Calculated properties

r2SCAN predicts that trigonal Al₂NP (P3m1) (+0.8% equibiaxial strain in (112̄0)) has a lattice constant a of 3.479 Å, a c lattice constant of 5.801 Å, a density ρ of 2.720 g/cm3, a mean nearest-neighbour distance of 2.027 Å, a d_min(P–first shell) of 2.249 Å and a longest P–neighbour distance in the first coordination sphere of 2.370 Å.

SCAN gives trigonal SSe₂Zn₃ (P3m1) an average volume per atom of 21.5 Å³/atom.

HSE06 predicts that monoclinic BiGaGe₂Se₅ (Cm) has an average volume per atom of 28.3 Å³/atom.

HISS+SOC predicts that monoclinic barium zinc cadmium oxide (Ba₂Zn₃CdO₆) (C2) has a calculated Eg (direct) of 3.560 eV.

r2SCAN gives tetragonal O₄PV (I4₁/amd) a density ρ of 4.122 g/cm3, a mean nearest-neighbour distance of 1.625 Å, a lattice constant a of 6.391 Å, a c lattice constant of 5.756 Å and an average of the 8 shortest interatomic distances from the P site of 2.279 Å.

MACE-MPA-0 (machine-learned potential) predicts that tetragonal copper oxide (CuO) (P4₂/mmc) has an average volume per atom of 11.2 Å³/atom. Experiment gives CuO (C2/c) a volume of 10.13 Å³/atom (diffraction).

optB86b-vdW gives monoclinic intermetallic TaW₂Ti (Pm) a near-Fermi-level density of states (DOS, window half-width ≈ 0.2 eV) of 1.058 states/eV per atom and a Fermi-surface average of vF of 3.987 10⁵ m/s.

PET-OMAD-S+D3(BJ) (machine-learned potential) gives trigonal BGaP₂ (P3m1) (-1.5% equibiaxial strain in (0001)) a lowest optical phonon frequency at Γ (imaginary shown as negative) of 53.01 cm⁻¹.